Calculated properties

Hg2Zn6S7Se (P3m1) by HSE06@PBE → theoretical energy band gap 1.7 eV
Si5GeN8 (Pm), +1.5% uniaxial strain along [100] by DFT-LDA (remark: doubtful) → electron effective mass m* 0.71 m0
orthorhombic aluminum tin oxide (Al<sub>2</sub>SnO<sub>5</sub>) (Pnma) by MACE-MPA-0+D3(BJ) (machine-learned potential) → Hill-averaged shear modulus G<sub>H</sub> 58.94 GPa, VRH Young's modulus 152.5 GPa, polycrystalline Poisson's ratio ν (Hill average) 0.293, polycrystalline longitudinal elastic wave velocity v<sub>l</sub> 6.748 km/s, shear sound speed (polycrystalline) 3.649 km/s, elastic Debye temperature θ<sub>D</sub> 531.8 K
rhombohedral ScInGaAlO<sub>6</sub> (R3), biaxially strained by +3% in the (0001) plane, cell otherwise fixed by GGA-PBE → mean in-plane normal stress in the tension-positive convention 12.29 GPa
rhombohedral TaCuAl<sub>10</sub> intermetallic (R-3) by GGA-PBEsol → volume per atom 16 Å³ per atom
NiFe (Pm-3m) by GGA-PBEsol → D<sub>calc</sub> 8.599 g/cm^3, avg. NN distance r<sub>NN</sub> 2.431 Å, lattice parameter a 2.807 Å, mean distance d<sub>avg</sub> of the 8 nearest atoms from the Fe site 2.431 Å [experimental value: NiFe (tetrataenite, P4/mmm): density 8.275 g/cm³ (calculated from cell)]
orthorhombic manganese oxide (MnO) (Pmc2<sub>1</sub>) by GGA-PBE → magnetic moment 0.0 μ_B/atom
GeLaYO4 (I4mm) by DFT-LDA (remark: doubtful: it includes the strain energy of another functional's geometry) → formation energy per atom -2.8 eV atom⁻¹
monoclinic hafnium tin iodide (HfSnI<sub>8</sub>) (P2) by PBE+D3(BJ) → electron effective mass m* 1.12 m0
monoclinic W<sub>2</sub>Nb<sub>2</sub>Se<sub>7</sub>Te (Pm), under biaxial strain of -1.5% in the (001) plane by r2SCAN+D3(BJ) → lattice parameter a 5.815 Å, b-axis lattice constant 3.357 Å, lattice parameter c 13.12 Å, D<sub>calc</sub> 8.001 g/cm^3, avg. NN distance r<sub>NN</sub> 2.551 Å, shortest W–X distance (X in the first shell) 2.517 Å
trirutile Li<sub>2</sub>TiF<sub>6</sub> by r2SCAN meta-GGA → lowest optical phonon frequency at Γ (imaginary shown as negative) 68.94 cm^-1, mean high-frequency relative permittivity 2.375, orientationally averaged refractive index in the long-wavelength limit 1.541, extraordinary minus ordinary refractive index 0.022
monoclinic hafnium tin nitride (HfSn<sub>2</sub>N<sub>4</sub>) (Pm) by PET-OMat-S (machine-learned potential) → volume per atom 17 Å³ per atom
orthorhombic TiNb<sub>2</sub>CN<sub>2</sub> (Imm2), +2.25% uniaxial deformation along [001] by GGA-PBEsol → first-shell Nb bond distance (max.) 2.242 Å, avg. transverse strain ε<sub>T</sub> -0.609 %
monoclinic Ru<sub>2</sub>NiCu intermetallic (Cm) by PET-OMat-S (machine-learned potential) → volume per atom 13 Å³ per atom
rhombohedral copper gallium fluoride (CuGaF<sub>4</sub>) (R-3m) by SevenNet-l3i5 (machine-learned potential) → C11 105.5 GPa, C12 103.6 GPa, C13 63.45 GPa, C33 114.9 GPa, C44 -12.35 GPa
cubic La<sub>3</sub>Pb intermetallic (Pm-3m) by GGA-PBEsol → DOS within ~0.2 eV of E<sub>F</sub> 1.375 states/eV per atom, Hill-averaged shear modulus G<sub>H</sub> 24.46 GPa, VRH Young's modulus 62.41 GPa, C11 68.28 GPa, C12 35.39 GPa, C44 31.93 GPa
cubic TaNb intermetallic (Pm-3m), using the TaW cell parameters by MACE-MPA-0 (machine-learned potential) → B<sub>0</sub> 271 GPa
Ge3Si5 (P3m1), -1% biaxial strain in the (0001) plane by HSE06 hybrid DFT → theoretical energy band gap 1.0 eV
Cd3Zn3SSe5 (P3m1) by optB88-vdW → reciprocal of the direction-averaged inverse hole effective mass 0.225 m0
W2S3Te (P3m1), -1% uniaxial strain along [1-100] by rev-vdW-DF2 → lattice parameter a 3.233 Å, lattice parameter c 12.84 Å, D<sub>calc</sub> 8.401 g/cm^3, avg. NN distance r<sub>NN</sub> 2.469 Å, shortest Te–X distance (X in the first shell) 2.711 Å, first-shell Te bond distance (max.) 2.718 Å
CuGaSiO4 (#9), (001) biaxial strain, ε = +3% by r2SCAN meta-GGA (remark: without LO-TO splitting) → highest Γ-point phonon frequency 1001 cm^-1
monoclinic scandium indium aluminum nitride (Sc<sub>2</sub>InAlN<sub>4</sub>) (P2/m), biaxially strained by -3% in the (010) plane, cell otherwise fixed by GGA-PBE → strain energy 34.25 meV atom⁻¹, mean in-plane normal stress in the tension-positive convention -17.13 GPa
rhombohedral indium aluminum antimonide (InAlSb<sub>2</sub>) (R3m) by PBE+D3 → volume per atom 33 Å³ per atom
Ag2InTaO5 (P4mm) by r2SCAN meta-GGA → D<sub>calc</sub> 7.560 g/cm^3, avg. NN distance r<sub>NN</sub> 2.092 Å, lattice parameter a 3.978 Å, lattice parameter c 8.212 Å, mean first-shell distance at the Ta site 1.801 Å
CsScF4 (I-4m2) by RPBE (remark: doubtful: it relaxed to a cell whose proportions differ from the given one's by over 8%) → theoretical energy band gap 6.6 eV
tetragonal barium hafnium titanium oxide (Ba<sub>3</sub>HfTi<sub>2</sub>O<sub>9</sub>) (P4mm), -3% uniaxial deformation along [001] by GGA-PBE → lattice parameter a 4.119 Å, lattice parameter c 11.96 Å, D<sub>calc</sub> 6.795 g/cm^3, avg. NN distance r<sub>NN</sub> 2.170 Å, shortest Hf–X distance (X in the first shell) 2.059 Å, first-shell Hf bond distance (max.) 2.103 Å
tetragonal silver selenide (Ag<sub>3</sub>Se<sub>2</sub>) (P-42<sub>1</sub>m) by GGA-PBEsol → volume per atom 22 Å³ per atom
Ga2S3 (Imm2), at 2 GPa by GW (G0W0@PBE) → theoretical smallest valence-to-conduction band gap at the same k-point 3.002 eV [experimental value: Ga2S3 (monoclinic, Cc) at ambient pressure: band gap 3.05 eV (single crystal, 300 K, thermoreflectance)]
Os2P2NCl (Pc), -2.25% uniaxial strain along [010], other dimensions held by DFT-LDA → avg. NN distance r<sub>NN</sub> 2.078 Å, shortest Cl–X distance (X in the first shell) 2.244 Å, first-shell Cl bond distance (max.) 2.316 Å
MoGeSi (I4mm), +1% biaxial strain in the (001) plane by PET-MAD-S 1.6 (machine-learned potential) → strain energy 3.735 meV atom⁻¹, mean in-plane normal stress in the tension-positive convention 4.227 GPa
FeSiAs (F-43m) by MACE-MPA-0 (machine-learned potential) → B<sub>0</sub> 110 GPa
monoclinic SnSiO<sub>4</sub> (C2), +3% strain along [001], no Poisson relaxation by GGA-PBEsol → avg. NN distance r<sub>NN</sub> 1.702 Å, shortest Sn–X distance (X in the first shell) 1.921 Å, first-shell Sn bond distance (max.) 1.945 Å